First-principles data

Task: estimate the LDA result for Rb₂OsO₄ (I-42m).
Answer: volume 22 Å³/atom

Task: estimate the PET-OMat-S (machine-learned potential) result for Ni3Cu2Ga (P-3m1).
Answer: volume 12 Å³/atom

Q: What does r2SCAN+D3(BJ)-ATM give for ScZrSnC (P-6m2)?
A: The volume is 18 Å³/atom.

Task: estimate the PBEsol result for Mg3HgSe4 (P-43m).
Answer: volume 27 Å³/atom

Q: What does rev-vdW-DF2 give for W₂SeTe₃ (P2₁/m)?
A: The volume is 24 Å³/atom.

Task: estimate the LDA result for Sc2Al3Ge2 (C2/m).
Answer: volume 17 Å³/atom

Q: What does r²SCAN give for SmB₂C₂ (P4/mbm)?
A: The volume is 11 Å³/atom.

Task: estimate the HSE06 result for durangite (NaAlAsO₄F).
Answer: volume 11 Å³/atom
As measured, NaAlAsO4F (C2/c) has a volume of 10.93 Å³/atom (diffraction).

Q: What does PET-MAD-S 1.6+D3(BJ) (machine-learned potential) give for CsRbI₂Cl₁₂ (R-3m)?
A: The volume is 31 Å³/atom.

Q: What does rigid-ion Morse (force field) give for Al₂GeO₅ (Cmcm) (remark: doubtful: it relaxed to a cell whose proportions differ from the given one's by over 8%)?
A: The volume is 10 Å³/atom.

Q: What does PBEsol give for CuAgSnS₂Se (P2₁)?
A: The volume is 23 Å³/atom.

Q: What does PBEsol give for AgCuO₂ (P2₁/c)?
A: The volume is 11 Å³/atom.
When it is measured, the volume is 11.88 Å³/atom (diffraction).